r2SCAN+rVV10 run on triclinic C14H30O22S2Zn [P-1] finished: mean Bader effective charge QB of Zn = 1.44 e, mean Bader effective charge QB of H = 0.53 e, mean Bader effective charge QB of C = 0.29 e, mean Bader effective charge QB of O = -1.29 e, mean Bader effective charge QB of S = 3.38 e
r2SCAN with spin–orbit coupling run on Zn2SnS4 [I-42m] finished: SO split-off energy = 0.064 eV, magnitude of the valence-band spin splitting = 0.00 meV, VB spin-splitting coefficient α = 0.07 eV Å, conduction band spin-splitting energy = 0.00 meV
r2SCAN run on CaAu2P4 [Fddd] finished: reflectivity (450 nm) = 38 %, reflectivity (550 nm) = 40 %, reflectivity (633 nm) = 38 %, reflectivity (650 nm) = 38 %
r2SCAN+rVV10 run on tetragonal Ba2Sr2P2O [I4/mmm] finished: ratio of bulk to shear moduli (K/G) = 1.61, longitudinal sound velocity vL = 4.62 km/s, shear wave velocity = 2.69 km/s, mean sound speed = 2.98 km/s, θD = 292 K, minimum phonon thermal conductivity = 0.60 W/m-K
r2SCAN+rVV10 run on monoclinic Na2YNpTe4 [P2/m] finished: electron effective mass mn* (density of states) = 0.99 m_e, effective density of states for electrons at T = 300 K = 2.5e+19 per cm³, splitting between the lowest CB and the next like-spin CB = 0.00 eV, mh* = 1.1 m_e, hole density-of-states effective mass = 1.2 m_e, valence-band effective DOS at 300 K = 3.4e+19 per cm³
r2SCAN with spin–orbit coupling run on calcite-type cadmium(II) carbonate finished: magnitude of the valence-band spin splitting = 0.00 meV, VB spin-splitting coefficient α = 0.00 eV Å, conduction band spin-splitting energy = 0.00 meV, coefficient α of the linear-in-k spin splitting in the conduction band = 0.00 eV Å
r2SCAN run on MnFePd4 [Cmmm] (remark: metallic, and in good metals electrons carry most of the heat) finished: ratio of bulk to shear moduli (K/G) = 2.74, longitudinal sound velocity vL = 4.85 km/s, shear wave velocity = 2.41 km/s, mean sound speed = 2.70 km/s, θD = 330 K, minimum phonon thermal conductivity = 0.90 W/m-K
r2SCAN+rVV10 run on monoclinic LaYI5 [P2_1/m] finished: average volume per atom = 38.1 Å3/atom
r2SCAN+rVV10 run on monoclinic K2CeUS4 [P2/m] finished: per-atom electron population of the occupied K(3p) states = 6.0, centre of gravity of the occupied K 3p states with respect to the Fermi energy = -15.12 eV, per-atom electron population of the occupied Ce(5d) states = 1.7, per-atom electron population of the occupied Ce(4f) states = 1.2, centre of gravity of the occupied Ce 4f states with respect to the Fermi energy = -0.73 eV, per-atom electron population of the occupied U(6d) states = 2.0
r2SCAN+rVV10 run on tetragonal Na2Ag2TiS4 [I-42m] finished: electron effective mass mn* (density of states) = 4.5 m_e, effective density of states for electrons at T = 300 K = 2.4e+20 per cm³, gap to the next-higher conduction band = 0.01 eV, mh* = 0.87 m_e, hole density-of-states effective mass = 2.5 m_e, valence-band effective DOS at 300 K = 1e+20 per cm³
r2SCAN run on orthorhombic Sc3CO2 [Immm] finished: density of states at the Fermi level = 0.22 per eV per atom
r2SCAN run on cubic GaTi4Se4S4 [F-43m] finished: average Bader volume of Ga = 14.7 Å³, average Bader volume of Ti = 9.7 Å³, average Bader volume of Se = 28.4 Å³, average Bader volume of S = 27.8 Å³
r2SCAN run on orthorhombic BaSrAuGe2Si [Fmmm] finished: DOS at EF with SOC = 0.15 per eV per atom
r2SCAN run on orthorhombic La2Ru2Cu [Immm] finished: bare Drude plasma energy = 3.75 eV, minimum Drude plasma frequency over polarization directions = 3.09 eV, lowest plasmon frequency = 11.17 eV, solar absorptivity of the opaque material = 43 %, visible light transmittance of a 10 nm film = 18 %, hyperbolic spectral bandwidth Δ(ħω) = 0.00 eV
r2SCAN shifted to the HSE06 gap run on monoclinic SrCaGeS4 [P2_1/m] finished: refractive index along the b axis at 589 nm = 2.25, refractive index at 589 nm in a direction 37° from the a axis = 2.28, refractive index at 589 nm at 20° to the c axis = 2.29
r2SCAN run on Zr2IrCu [Fm-3m] finished: ε2^inter(3 eV) = 7.9, ε2^inter(5 eV) = 15
r2SCAN run on hexagonal BaCo2Ga9 [P6/mmm] finished: modulus of elasticity in shear = 57.4 GPa, elastic modulus (E) = 141 GPa, transverse contraction ratio = 0.23, theoretical density = 6.98 g/cm3, bulk modulus of elasticity = 85.6 GPa, universal anisotropy factor AU = 0.05
r2SCAN run on YTiIr2Ga [I-4m2] finished: mean interband ε″ (800–2500 nm) = 32
r2SCAN+rVV10 run on Mn3Se2S4 [P3m1] finished: average Bader volume of Mn = 9.3 Å³, average Bader volume of Se = 25.5 Å³, average Bader volume of S = 23.4 Å³
r2SCAN run on MgTiPdAu [F-43m] finished: bulk modulus B0 = 134 GPa
r2SCAN run on SrMgZn [P4/nmm] finished: average volume per atom = 28.1 Å3/atom
r2SCAN run on orthorhombic CaPtAl [Pbcm] finished: average volume per atom = 20.8 Å3/atom; vs experiment: CaPtAl (Pnma): volume 19.82 Å³/atom (293 K, diffraction)
r2SCAN+U run on rhombohedral BiMg2MnO6 [R3] finished: hull distance = 110 meV/atom, theoretical density = 6.14 g/cm3, formation energy with SOC = -2.021 eV/atom
r2SCAN run on cubic HfRh2Cu [Fm-3m] finished: calculated SOC-corrected band gap = 0.00 eV